crystal	symmetry	case	functional	remark	result	experimental value
AlSb	-	(111) in-plane biaxial strain of +2.4%	DFT-PBE	-	V/N 31.2 Å3/atom	unstrained AlSb (F-43m): volume = 28.86 Å³/atom (diffraction)
AlYO3	R32	-	B3LYP	-	calculated direct band gap 6.329 eV	-
SnSSe	-	freestanding sheet	RPBE	doubtful	E_vac − E_CBM 5.46 eV	-
GaTe	R3m	-	r2SCAN+D3(BJ)	-	ρ 5.398 g/cm³; ⟨d_NN⟩ 2.545 Å; a-axis length 4.070 Å; c lattice constant 25.39 Å; mean bond length between the Te site and its 3 nearest neighbours 2.665 Å	GaTe (monoclinic, C2/m): density = 5.44 g/cm³
Bi4P2Te5Se	P3m1	-	DFT-PBEsol	-	a-axis length 4.186 Å; c lattice constant 22.90 Å; ρ 7.715 g/cm³; ⟨d_NN⟩ 2.924 Å; distance from phosphorus to the closest atom in its first coordination shell 2.769 Å; longest P–X distance (X = first-shell neighbor) 2.884 Å	-
delafossite InCuO2	R-3m	uniaxial strain ε = -2% along [0001]	DFT (r2SCAN)	-	lowest optical phonon frequency at Γ (imaginary shown as negative) 119.6 cm-1	-
SiGe	R-3m	-	GFN1-xTB (tight binding)	-	Hill-averaged shear modulus G_H 39.75 GPa; Young's modulus E in the Hill approximation 102.0 GPa; elastic stiffness constant C11 136.4 GPa; elastic stiffness constant C12 53.48 GPa; elastic stiffness constant C13 44.99 GPa; elastic stiffness constant C33 143.5 GPa	-
AlScO3	R32	-	PW91	doubtful: it includes the strain energy of another functional's geometry	formation enthalpy -3.30 eV per atom	-
Ni2Pt2GeSi3	Pm	(001) in-plane biaxial strain of -1.6%	DFT-PBEsol	-	V/N 13.5 Å3/atom	-
Mo3WO12	Pm	(001) in-plane biaxial strain of -1%	rev-vdW-DF2	-	total energy per atom referenced to zero strain 2.244 meV atom⁻¹; avg. in-plane stress (+ = tension) -2.775 GPa	-
AuCuSnBi	P3m1	-	PET-OMat-S (machine-learned potential)	-	V/N 22.9 Å3/atom	-
TaGe	P63/mmc	-	DFT-PBE	-	ρ 9.481 g/cm³; ⟨d_NN⟩ 2.560 Å; a-axis length 4.476 Å; c lattice constant 5.119 Å; mean bond length between the Ta site and its 4 nearest neighbours 2.572 Å	-
Ga4P3As	Cm	-	DFT-PBE	-	formation enthalpy -0.39 eV per atom	-
Nb	Im-3m	-1.5% biaxial strain in the (001) plane	EAM (force field)	-	total energy per atom referenced to zero strain 6.222 meV atom⁻¹; avg. in-plane stress (+ = tension) -3.798 GPa	-
GaCuO2	Cmc21	(001) in-plane biaxial strain of +0.5%	rev-vdW-DF2	-	V/N 11.8 Å3/atom	unstrained GaCuO2 (R-3m): volume = 11.32 Å³/atom (diffraction)
Ti2ZrBa3O9	P4mm	(001) in-plane biaxial strain of -1%	DFT-PBEsol	-	out-of-plane strain ε_⊥ for the (001) orientation 1.272 %	-
W7TaN8	Fmm2	-	PET-OMat-S (machine-learned potential)	-	lowest optical phonon frequency at Γ (imaginary shown as negative) 82.62 cm-1	-
Sn2NiCu2Ag3	Pmm2	-	PET-OMat-S (machine-learned potential)	-	Hill-averaged shear modulus G_H 24.76 GPa; Young's modulus E in the Hill approximation 68.05 GPa; ν_VRH 0.374; polycrystalline longitudinal elastic wave velocity v_l 3.642 km/s; v_t (polycrystal) 1.634 km/s; Θ_D (elastic) 214.6 K	-
Cd5S2SeTe2	R3m	uniaxial strain ε = -1.5% along [0001]	PET-MAD-S 1.6 (machine-learned potential)	without LO-TO splitting	highest-frequency Γ mode without LO–TO splitting 281 cm-1	-
ZnSnO2	P4mm	-	rVV10	without LO-TO splitting	highest-frequency Γ mode without LO–TO splitting 500 cm-1	-
Bi3SbTe6	Pm	(001) in-plane biaxial strain of +3%	HSEsol	-	calculated direct band gap 0.323 eV	-
Cs2HfCl6	Fm-3m	-	PET-OMat-S+D3(BJ) (machine-learned potential)	-	V/N 31.4 Å3/atom	-
TaSi5C6	P3m1	-	WC	-	near-Fermi-level density of states (DOS, window half-width ≈ 0.4 eV) 0.153 states/eV per atom	-
GaIn2P3	Cc	-	MACE-MPA-0 (machine-learned potential)	-	Hill-averaged shear modulus G_H 32.92 GPa; Young's modulus E in the Hill approximation 85.70 GPa; highest zone-center phonon frequency of the computed cell 334.0 cm-1; relative energy E_rel (reference: Imm2 ordering) -1.364 meV atom⁻¹	-
Ti2HfSr3O9	P4/mmm	P = 4 GPa	DFT (r2SCAN)	-	V/N 12.4 Å3/atom	-
Ir2ReYSi2	Cmmm	-	SCAN	doubtful	near-Fermi-level density of states (DOS, window half-width ≈ 0.2 eV) 0.684 states/eV per atom	-
HfIn2CdO6	P-6m2	-	r2SCAN+rVV10	-	formation enthalpy -2.05 eV per atom	-
MoC	P3m1	-	DFT (r2SCAN)	doubtful: the average over energy may be far from the value at the Fermi level itself, and can even change the other way	near-Fermi-level density of states (DOS, window half-width ≈ 0.4 eV) 0.406 states/eV per atom	-
Al10MoW	P312	-	PET-OMAD-S (machine-learned potential)	-	elastic stiffness constant C44 102.8 GPa	-
Zr2Pb2N3F3	Pmmm	P = 15 GPa	DFT-PBE	-	a-axis length 3.947 Å; length of lattice vector b 4.131 Å; c lattice constant 8.519 Å; ρ 8.318 g/cm³; ⟨d_NN⟩ 2.210 Å; distance from fluorine to the closest atom in its first coordination shell 2.057 Å	-
SnZrPb2O6	Amm2	-	DFT-PBEsol	-	formation enthalpy -2.04 eV per atom	-
Se	Pmma	(100) in-plane biaxial strain of -1.2%	DFT-PBEsol	-	V/N 21.7 Å3/atom	unstrained Se (P21/c): volume = 29.25 Å³/atom (150 K, diffraction)